Y2ScInN4 (R-3m), (11-20) face, 8.3 Å film / DFT-LDA / electron affinity 3.04 eV
Ta3V3B4 (P2/m) / GGA-PBEsol / formation energy -0.68 eV per atom
hexagonal cadmium telluride, (11-20) face, 9.3 Å film / GGA-PBE / surface energy 0.17 J/m²
β-Si3N4 (P63/m), O substituting for N (site 1 of 2), 1 in 16 / revTPSS (remark: doubtful: it includes the strain energy of another functional's geometry) / substitution energy 1.24 eV
orthorhombic ZnSiN2 (Pna21), (010) surface, 15.8 Å film / PBE+D3(BJ) (remark: doubtful: it includes the strain energy of another functional's geometry) / surface energy 2.55 J/m²
TaNbC2 (P-6m2), niobium-site hafnium, 1 in 8 / vdW-DF (remark: doubtful) / density of states within about 0.4 eV of the Fermi level 0.373 states/eV per atom
NaLiNb2O6 (R3), neutral oxygen-site vacancy (3-fold site), 40-atom cell, from the pure elements / rev-vdW-DF2 (remark: doubtful: it includes the strain energy of another functional's geometry) / formation energy 5.97 eV
tin dioxide, oxygen-site phosphorus in a sheet, 4.17% P / r2SCAN meta-GGA / height between the outermost atoms 2.871 Å / mean distance from the doped site to its 3 nearest neighbours 2.531 Å / change in area per atom 1.530 %
chalcopyrite-type zinc silicon phosphide, (110) face, 7.6 Å film / DFT-LDA / calculated band gap 0.94 eV [measured: ZnSiP2 (chalcopyrite, I-42d): band gap = 2.1 eV (earlier experiments on single crystals)]
Mn2GaAl (Pmmm), (110) face, 10.9 Å film / r2SCAN meta-GGA / net magnetic moment 1.52 μB per atom
CdHgTe2 (P3m1), (11-20) face, 11.5 Å film / r2SCAN meta-GGA / electron affinity 4.15 eV
Cd4S2TeSe (I-42m) / GGA-PBEsol (remark: doubtful) / mean electronic relative permittivity 8.207 / long-wavelength refractive index (mean over directions) 2.865
Zn3S2Se (Cm), sulfur-site antimony (site 1 of 4), 8.33% Sb / r2SCAN meta-GGA / lattice constant a 14.32 Å / lattice constant b 3.914 Å / lattice constant c 9.363 Å / mean distance from the doped site to its 4 nearest neighbours 2.566 Å / change in volume per atom 2.268 %
A15 Cr3Ir, iridium-site ruthenium, 25% Ru / r2SCAN meta-GGA / density of states within about 0.4 eV of the Fermi level 1.298 states/eV per atom
NbMo3S8 (Imm2), N substituting for S (site 4 of 4), 3.12% N / PBE+D3(BJ) / lattice constant a 3.186 Å / lattice constant b 23.90 Å / lattice constant c 5.521 Å / mean distance from the doped site to its 3 nearest neighbours 2.002 Å / change in volume per atom -0.173 %
In2AlAs3 (I-4m2), (100) face, 4.2 Å film / HSE06@PBE / ionization potential 5.53 eV
WPtTe4 (P21/m) / PET-OMat-S (machine-learned potential) (remark: doubtful: it includes the strain energy of another functional's geometry) / formation energy -0.15 eV per atom
CrFeTe2 (P3m1) / PET-OMat-S (machine-learned potential) / formation energy 0.01 eV per atom
CoAl6 (C2/m), (001) surface, 6.3 Å film / r2SCAN meta-GGA (remark: doubtful: it includes the strain energy of another functional's geometry) / surface energy 0.99 J/m²
WZrS4 (P-6m2), neutral tungsten-site vacancy, 24-atom cell / vdW-DF (remark: doubtful) / density of states within about 0.4 eV of the Fermi level 0.493 states/eV per atom
OsCoSb4 (P2/m), (110) face, 11.3 Å film / PET-OMat-S (machine-learned potential) / surface energy 0.82 J/m²
Ca2N (R-3m) / GGA-PBEsol / density of states within about 0.2 eV of the Fermi level 0.301 states/eV per atom / mean Fermi velocity 4.570 10⁵ m/s
KNa2AsO4 (I-42m) / r2SCAN meta-GGA / volume 14.9 Å³ per atom
MnP-type palladium monosilicide (Pnma), silicon-site gallium, 6.25% Ga / GGA-PBEsol / density of states within about 0.4 eV of the Fermi level 0.269 states/eV per atom